DFT results

Crystal & Symmetry & Case & measured & Theory & Volume [Å³/atom] \\
\hline
chalcopyrite zinc germanium phosphide & I-42d, tetragonal & - & volume 20.05 Å³/atom (diffraction) & PET-MAD-S 1.6 (machine-learned potential) & 20.0 \\
cuprous oxide & Fm-3m, cubic & - & Cu2O (Pn-3m): volume 12.96 Å³/atom (diffraction) & PBE+D4 & 11.3 \\
LiH & Fm-3m & -2% biaxial strain in the (111) plane & unstrained LiH (Fm-3m): volume 8.45 Å³/atom (diffraction) & MACE-MPA-0+D3(BJ) (machine-learned potential) & 7.2 \\
LuCu2Si2 & I4/mmm & - & - & PBE & 15.5 \\
Sc$_3$C$_2$F & P-3m1, trigonal & P3m1 chemical order, 17% hetero-pairs & - & PBEsol & 13.0 \\
thallium chloride (Tl$_4$Cl$_7$) & R-3m, rhombohedral & under an applied pressure of 4 GPa & - & r2SCAN & 26.7 \\
cadmium zinc oxide (CdZn$_3$O$_4$) & Cm, monoclinic & - & - & PET-OMat-S (machine-learned potential) & 13.5 \\
GaAlN2 & P3m1 & -0.75% uniaxial strain along [0001] & - & PBE & 11.2 \\
CaCo2B2O7 & R3c & - & - & PBE+U & 14.2 \\
Ti$_2$GeO$_6$ & C222, orthorhombic & - & - & rigid-ion Morse (force field) & 18.5 \\
HgO & P3121 & - & HgO (Imm2): volume 16.13 Å³/atom (diffraction) & MACE-MPA-0 (machine-learned potential) & 18.1 \\
HfSi$_3$C$_2$Ge$_2$ & Pm, monoclinic & - & - & PBEsol & 15.9 \\